sulvanite-type copper niobium sulfide | GGA-PBE | lattice parameter a 5.541 Å; vs experimental value: a = 5.501 Å (powder XRD)
YNiC2 (space group No. 38) | LAK | average volume per atom 12.5 Å^3/atom
Ba3MgNb2O9 (space group P-3m1) | r²SCAN+D3 | static dielectric constant κ 35.8; vs experimental value: static permittivity 32 (perovskite, ceramic, 2 mol% Mn added, at 9.9 GHz)
cotunnite-type SrH2 (space group Pnma) | revTPSS | theoretical smallest valence-to-conduction band separation at the same k-point 4.32 eV